Calculations on ordered CdS0.25Se0.75 in Pm, no. 6 (-0.8% biaxial strain in the (001) plane) with DFT-PBEsol yield a volume per atom of 27.0 Å^3/atom.

Measurements on unstrained Al4C3 (R-3m) find a volume of 11.42 Å³/atom (diffraction). Calculations on rhombohedral tetraaluminium tricarbide (+1.5% biaxial strain in the (11-20) plane) with SCAN+rVV10 yield a volume per atom of 11.6 Å^3/atom.

Calculations on HfNb3S8 in C2/m, no. 12 with DFT (LDA) yield a volume per atom of 18.2 Å^3/atom.

In the lab, OsO4 (C2) at ambient pressure shows a volume of 16.43 Å³/atom (diffraction). With rVV10, we obtain for osmium tetraoxide (OsO4) in I-42m, no. 121 (at 8 GPa) a volume per atom of 12.4 Å^3/atom.

Calculations on ordered LaAl0.25Ga0.75 in Cm, no. 8 (-1% biaxial strain in the (001) plane) with hybrid DFT (HSE06) yield a volume per atom of 28.4 Å^3/atom.

With DFT-PBEsol, we obtain for Ca2TaN3 in C2/c a volume per atom of 15.1 Å^3/atom.

With BEEF-vdW, we obtain for RbAlSe2 in R-3m, no. 166 a volume per atom of 26.2 Å^3/atom.

Calculations on Hf4RhIn in P4/mmm, no. 123 (+2.4% biaxial strain in the (001) plane) with DFT-PBEsol yield a volume per atom of 20.0 Å^3/atom.

Measurements on PdSe2 (Pbca) find a volume of 21.20 Å³/atom (diffraction). Calculations on 1T-palladium diselenide with HSE06+D3(BJ) yield a volume per atom of 18.6 Å^3/atom.

Calculations on Tl4SiGe3P4 in Cm, no. 8 with r²SCAN+SOC yield a volume per atom of 25.4 Å^3/atom.

Calculations on CuAg3In2 in P1, no. 1 with DFT-PBEsol yield a volume per atom of 17.4 Å^3/atom.

Calculations on CdZn4S4Te in R3m with Stillinger-Weber (force field) yield a volume per atom of 22.6 Å^3/atom.